{"compound": "cubic GeAs₄S₈", "space_group": "#216", "method": "r2SCAN+rVV10", "average volume per atom [Å³/atom]": 22}
{"compound": "orthorhombic OsSi₂", "space_group": "#64", "method": "r2SCAN+rVV10", "net magnetization [μB/atom]": 0.0}
{"compound": "trigonal Ta₄Sr₅O₁₅", "space_group": "#165", "method": "r2SCAN meta-GGA", "average volume per atom [Å³/atom]": 13}
{"compound": "(110) tetragonal CdAgY₂ surface", "space_group": "#123", "method": "r2SCAN meta-GGA", "workfunction [eV]": 3.5}
{"compound": "monoclinic NbZrO₄F", "space_group": "#9", "method": "r2SCAN meta-GGA", "heat of formation [eV atom⁻¹]": -3.3}
{"compound": "perovskite SnBaO₃", "measured": "band gap 2.95 eV (cubic perovskite, single crystal, optical transmission), smallest direct gap 3.57 eV (cubic perovskite, single crystal, 300 K, STEM-EELS)", "method": "QSGW with the vertex", "quasiparticle band gap from QSGW including vertex corrections [eV]": 3.71, "minimum vertical gap E_g,dir at the vertex-corrected QSGW level [eV]": 4.11}
{"compound": "(101) tetragonal Zr₃Si surface", "space_group": "#86", "method": "DFT (PBEsol)", "surface energy per unit area [J m⁻²]": 1.9}
{"compound": "tetragonal La₅GeTe₄", "space_group": "#87", "method": "r2SCAN+rVV10", "calculated electronic band gap [eV]": 0.0}
{"compound": "rhombohedral In₂CuPd₃Mn₂", "space_group": "#160", "method": "r2SCAN meta-GGA", "net magnetization [μB/atom]": 1.1}
{"compound": "(211) chalcopyrite AlCuSe₂ surface", "method": "r2SCAN+rVV10", "surface energy per unit area [J m⁻²]": 0.7}
{"compound": "defect chalcopyrite Ga₂MnSe₄", "measured": "optical gap 2.5 eV (at 298 K, from a Tauc plot of absorption, on a single crystal)", "method": "HSE06 hybrid DFT", "calculated electronic band gap [eV]": 2.7}
{"compound": "tetragonal RbBrF₄", "space_group": "#140", "method": "r2SCAN+U", "compression modulus [GPa]": 21}
{"compound": "monoclinic Mn₈BaO₁₆", "space_group": "#13", "method": "r2SCAN+U", "heat of formation [eV atom⁻¹]": -2.1}
{"compound": "Cu3FeS4", "space_group": "I-42m", "method": "HSE06 hybrid DFT", "calculated electronic band gap [eV]": 0.0}
{"compound": "(151) orthorhombic In₂Sc surface", "space_group": "#65", "method": "r2SCAN meta-GGA", "workfunction [eV]": 3.9}
{"compound": "Fe5Zn4", "space_group": "I4/mmm", "system": "(210) surface", "method": "r2SCAN meta-GGA", "workfunction [eV]": 4.2}
{"compound": "(201̄) monoclinic Ni₄Co₃Hf₂ surface", "space_group": "#12", "method": "r2SCAN meta-GGA", "workfunction [eV]": 4.1}
{"compound": "orthorhombic GaV₄N₂", "space_group": "#63", "method": "r2SCAN meta-GGA", "shear modulus μ [GPa]": 109, "elastic modulus [GPa]": 278}
{"compound": "rhombohedral AlSiS", "space_group": "#166", "method": "HSE06 hybrid DFT", "calculated electronic band gap [eV]": 1.5}
{"compound": "monoclinic ordered AgInTe₁.₈₇₅Se₀.₁₂₅", "space_group": "#5", "method": "HSEsol", "theoretical density [g/cm³]": 6.04, "decomposition energy ΔE_d (compound minus competing phases) [meV atom⁻¹]": 2}
{"compound": "cubic Al₈Mn₅", "space_group": "#217", "method": "r2SCAN meta-GGA", "maximum local moment m_max [Bohr magnetons]": 3.21, "J_s [T]": 0.00, "magnitude of the spin polarization at the Fermi level [%]": 0.00, "energy advantage of parallel spin alignment over the best alternative arrangement [meV per magnetic atom]": -56}
{"compound": "LaSbO4", "space_group": "P21/c", "method": "r2SCAN meta-GGA", "average volume per atom [Å³/atom]": 14}
{"compound": "orthorhombic IrFeO₄", "space_group": "#65", "method": "r2SCAN meta-GGA", "average volume per atom [Å³/atom]": 10}
{"compound": "AgO", "space_group": "P21/c", "method": "an optimally tuned hybrid (PBE-based)", "tuned short-range exact-exchange mixing parameter [%]": 33.4, "spread of the Wannier function used for tuning [Å²]": 1.35}
{"compound": "monoclinic InAsSe", "space_group": "#12", "method": "optB86b-vdW", "average volume per atom [Å³/atom]": 26}
{"compound": "orthorhombic Pd₂YSr", "space_group": "#38", "method": "r2SCAN meta-GGA", "shear modulus μ [GPa]": 23, "elastic modulus [GPa]": 61}
{"compound": "cubic Ir₆Ac₄O₁₉", "space_group": "#197", "method": "r2SCAN meta-GGA", "theoretical density [g/cm³]": 10.11, "decomposition energy ΔE_d (compound minus competing phases) [meV atom⁻¹]": -15, "crystal binding energy relative to isolated atoms [eV atom⁻¹]": 5.75}
{"compound": "(210) cubic CdAg surface", "space_group": "#221", "method": "r2SCAN meta-GGA", "surface energy per unit area [J m⁻²]": 0.9}
{"compound": "(112̄0) rhombohedral RuCa₃LiO₆ surface", "space_group": "#167", "method": "r2SCAN meta-GGA", "surface energy per unit area [J m⁻²]": 1.1}
{"compound": "Bi3OTe3", "space_group": "P63/m", "system": "(12-31) surface", "method": "r2SCAN+rVV10", "surface energy per unit area [J m⁻²]": 0.4}
{"compound": "(011) orthorhombic HgLa₃O₂ surface", "space_group": "#71", "method": "r2SCAN meta-GGA", "workfunction [eV]": 2.8}
{"compound": "monoclinic Bi₂OF₄", "space_group": "#15", "method": "HSE06 hybrid DFT", "calculated electronic band gap [eV]": 5.7}